Simulation summary

DFT-r2SCAN run on orthorhombic FeCoNi (Amm2, orthorhombic), in the unit cell of FePtNi finished: net magnetization = 1.84 Bohr magnetons per atom; vs expt.: unstrained Fe0.333Co0.333Ni0.333 (alloy, Fm-3m): saturation moment per atom = 1.702 μB (5 K, SQUID magnetometry)
N12-SX run on tetragonal Zr2GeP3 (P-4m2, tetragonal) finished: electronic density of states near the Fermi level (within about 0.2 eV) = 0.224 states/eV per atom
DFT-PBEsol run on tetragonal BaPbMnO4 (I4mm, tetragonal) (remark: doubtful: it relaxed to a cell whose proportions differ from the given one's by over 8%) finished: formation energy per atom = -1.92 eV per atom
DFT-HSE06 run on C40 CrSi2 (P6222), -2% uniaxial strain along [11-20] finished: calculated bandgap = 1.41 eV; vs expt.: unstrained CrSi2 (C40, P6222): band gap = 0.35 eV (single crystal)